Simulation summary

ZrAl3-type MnPd₃ by SevenNet-0 (machine-learned potential) -> cell volume per atom 15.3 Å³/atom [observed: volume 14.83 Å³/atom (diffraction)]
Nb₂Pt₃S₆Se₄ (P3m1, trigonal) by rev-vdW-DF2 -> cell volume per atom 20.1 Å³/atom
K₄AuI₂Cl (Cmmm, orthorhombic) by DD-PBE0 -> calculated band-gap energy 4.62 eV
Au₄Al₅ intermetallic (P-1, triclinic) by HSE06 hybrid DFT -> density of electronic states g(E) within roughly 0.2 eV on either side of the Fermi level 0.226 states/eV per atom
AgPd2Zn (P4/mmm), started as P4/mmm by r2SCAN meta-GGA -> calculated density 10.70 g cm⁻³, avg. NN distance r_NN 2.649 angstrom, lattice parameter along the a axis 2.949 angstrom, cell parameter along the c axis 6.891 angstrom, shortest Pd nearest-neighbor distance 2.589 angstrom
Ga₂InAs₂Sb (P3m1, trigonal) by PET-OMAD-S (machine-learned potential) -> frequency of the lowest Γ-point optical mode (negative values denote imaginary frequencies) 26.99 1/cm
RbTlZn2P2 (P-3m1) by DFT-LDA (remark: doubtful: it includes the strain energy of another functional's geometry) -> formation energy -0.24 eV per atom
scandium gallium aluminum nitride (ScGaAl₂N₄) (P1, triclinic) by HSE06 hybrid DFT -> E_rel (reference: Pm ordering, 46% unlike pairs) -2.686 meV atom⁻¹
AlCu₅ intermetallic (P2/m, monoclinic) by DFT (PBEsol) -> cell volume per atom 11.8 Å³/atom
WNi₇ intermetallic (P-6m2, hexagonal) by PET-OMat-S (machine-learned potential) -> formation energy -0.02 eV per atom
Na₂ZrSO₆ (R-3, rhombohedral) by MACE-MPA-0 (machine-learned potential) -> arithmetic mean of the Voigt and Reuss shear moduli 83.60 GPa, Hill-averaged Young's modulus 213.6 GPa, elastic modulus C11 278.2 GPa, elastic modulus C12 109.8 GPa, elastic modulus C13 100.5 GPa, elastic modulus C33 263.7 GPa
BP (P6₃/mmc, hexagonal), -1.5% isotropic strain within the (0001) plane by rev-vdW-DF2 -> harmonic mean of the directional hole effective masses 0.303 m_e, strain energy per atom 12.22 meV atom⁻¹, average in-plane stress (tensile positive) -7.751 GPa
Zr₂S₂SeTe (Pm, monoclinic) by HSE06 hybrid DFT (remark: doubtful: it includes the strain energy of another functional's geometry) -> formation energy -1.35 eV per atom
LiNCO (R3m, rhombohedral) by HSE06 hybrid DFT (remark: without LO-TO splitting) -> highest-frequency Γ mode without LO–TO splitting 2317 1/cm
In₂Ga₂S₃Se (R3m, rhombohedral) by MACE-MPA-0 (machine-learned potential) (remark: doubtful: it includes the strain energy of another functional's geometry) -> formation energy -0.56 eV per atom
Cr₄RuIr₄ intermetallic (Imm2, orthorhombic) by r2SCAN meta-GGA (remark: doubtful: the average over energy may be far from the value at the Fermi level itself, and can even change the other way) -> density of electronic states g(E) within roughly 0.2 eV on either side of the Fermi level 1.080 states/eV per atom
thiourea (CH₄N₂S) (Pnma, orthorhombic), 1.5 GPa by rVV10 -> frequency of the lowest Γ-point optical mode (negative values denote imaginary frequencies) 24.23 1/cm
cesium rubidium manganese oxide (CsRb₂MnO₄) (I-4, tetragonal) by PET-OMat-S (machine-learned potential) -> cell volume per atom 24.2 Å³/atom
rubidium cesium silver telluride (RbCsAg₂Te₂) (P-3m1, trigonal) by DFT (PBEsol) -> cell volume per atom 34.7 Å³/atom
Cd₂TeCl₂ (P-3m1, trigonal) by r2SCAN+rVV10 -> calculated smallest direct gap 0.859 eV
Pd₃Cd intermetallic (Pm-3m, cubic), same cell size and shape as Pd₃In by HSE06 hybrid DFT -> calculated band-gap energy 0.00 eV
ZnPb₄Te₂Se₃ (Cm, monoclinic) by r2SCAN meta-GGA -> electron effective mass 0.27 m_e
CoIr₂Al₄ intermetallic (C2/m, monoclinic) by r2SCAN meta-GGA -> density of electronic states g(E) within roughly 0.2 eV on either side of the Fermi level 0.504 states/eV per atom
Pt₅Ag intermetallic (P4/mmm, tetragonal) by PET-OMAD-S (machine-learned potential) -> formation energy 0.02 eV per atom